Calculated properties

Crystal & Symmetry & Case & Method & Remark & Result & experimental value \\
\hline
trigonal Hf₂Rh & P3̄m1 & - & SevenNet-l3i5 (machine-learned potential) & - & wavenumber of the lowest-lying optical phonon at the Brillouin zone centre (negative if imaginary) 56.80 cm^-1 & - \\
hexagonal VAuAl & P6₃/mmc & - & PBEsol & not the ground state & speed of sound (shear waves, polycrystal) 2.524 km s⁻¹; Debye characteristic temperature from elastic data 340.2 K & - \\
orthorhombic FePdNi₂B₂ & Fmm2 & - & WC & not the ground state & calculated band gap E_g 0.00 eV & - \\
tetragonal Ti₃Ru₂Au & P4/mmm & - & PET-OMAD-S (machine-learned potential) & without LO-TO splitting & highest optical phonon frequency at Γ 315 cm^-1 & - \\
trigonal Cd₃Hg₃S₄Se₂ & P3m1 & - & TASK & - & calculated band gap E_g 0.77 eV & - \\
cubic BaSrIn₂O₆ & Fm3̄m & - & r2SCAN & - & atomic volume 14.6 Å^3/atom & - \\
Sr9Te2Se & C2/m & - & HSE06 & - & electronic DOS in a window of about ±0.4 eV centered on the Fermi energy 0.660 states/eV per atom & - \\
HfZr3Ge2N2 & P3m1 & - & MACE-MPA-0 (machine-learned potential) & - & elastic stiffness coefficient c44 98.19 GPa; Poisson's ratio from the Hill-averaged bulk and shear moduli 0.311; polycrystalline longitudinal elastic wave velocity v_l 5.575 km s⁻¹; speed of sound (shear waves, polycrystal) 2.922 km s⁻¹; Debye characteristic temperature from elastic data 388.0 K & - \\
Ca2In2S5 & P-3m1 & -1.6% biaxial strain in the (0001) plane & r²SCAN+D3(BJ) & - & strain-induced change in total energy 4.122 meV atom⁻¹; avg. in-plane stress (+ = tension) -1.692 GPa & - \\
YCo2Ni2Sn & Cmmm & - & LDA & - & atomic volume 14.2 Å^3/atom & - \\
rhombohedral Mo₄SnPb₃O₁₆ & R3 & - & r2SCAN & - & highest Γ-point phonon frequency of the simulation cell 930.6 cm^-1; ΔE_mix vs. P213 MoSnO₄ and P213 MoPbO₄ -2.381 meV atom⁻¹ & - \\
Ge2Sn3S4Se6 & P3m1 & - & rVV10 & - & formation energy -0.26 eV atom⁻¹ & - \\
monoclinic SrCa₂PbTeSe₃ & Pm & - & r²SCAN+rVV10 & doubtful: it includes the strain energy of another functional's geometry & formation energy -1.81 eV atom⁻¹ & - \\
rhombohedral Ca₂PtGaO₆ & R3̄ & under 8 GPa & PBEsol & without LO-TO splitting & highest optical phonon frequency at Γ 771 cm^-1 & - \\
tetragonal YRh₃P & I4mm & - & PET-OMAD-S (machine-learned potential) & - & polycrystalline shear modulus in the Voigt-Reuss-Hill approximation 60.03 GPa; Hill Young's modulus E_H 161.7 GPa; elastic stiffness coefficient c11 228.6 GPa; elastic stiffness coefficient c12 133.3 GPa; elastic stiffness coefficient c13 149.7 GPa; elastic stiffness coefficient c33 265.1 GPa & - \\
defect stannite ZnIn₂Se₄ & - & - & r²SCAN+D3(BJ)-ATM & - & atomic volume 27.1 Å^3/atom & ZnIn2Se4 (I-4): volume = 26.60 Å³/atom (diffraction) \\
Sr3Mg2Cu2As4 & P-3m1 & - & PET-OMat-S (machine-learned potential) & - & formation energy -0.86 eV atom⁻¹ & - \\
orthorhombic SrYCuSe₃ & Cmcm & - & r2SCAN & - & atomic volume 24.5 Å^3/atom & - \\
hexagonal BaCdCO₃F₂ & P6₃/m & - & r2SCAN & - & wavenumber of the lowest-lying optical phonon at the Brillouin zone centre (negative if imaginary) 63.03 cm^-1; average high-frequency dielectric constant 2.863; n_∞ (orientational average) 1.692; linear birefringence (e-ray index minus o-ray index) -0.109 & - \\
chalcopyrite CuGaTe2 & I-42d & +1.5% uniaxial strain along [001], other dimensions held & r2SCAN & - & wavenumber of the lowest-lying optical phonon at the Brillouin zone centre (negative if imaginary) 60.76 cm^-1 & - \\
orthorhombic Sc₂CoPt₃Ag₂ & Fmmm & - & r2SCAN & - & theoretical density 12.39 g/cm^3; mean nearest-neighbor separation 2.796 Å; unit-cell edge length a 7.706 Å; lattice parameter b 8.106 Å; lattice parameter c 8.150 Å; mean interatomic distance between platinum and its 12 nearest neighbouring atoms 2.825 Å & - \\
tetragonal YZrPb & P4/nmm & - & SevenNet-0 (machine-learned potential) & - & atomic volume 27.3 Å^3/atom & - \\
tetragonal CuCd₂AlSe₄ & I4̄2m & - & r2SCAN & without LO-TO splitting & highest optical phonon frequency at Γ 342 cm^-1 & - \\
FrTl2NbSe3S & Cm & - & r2SCAN & - & electron effective mass m* 0.79 m₀ & - \\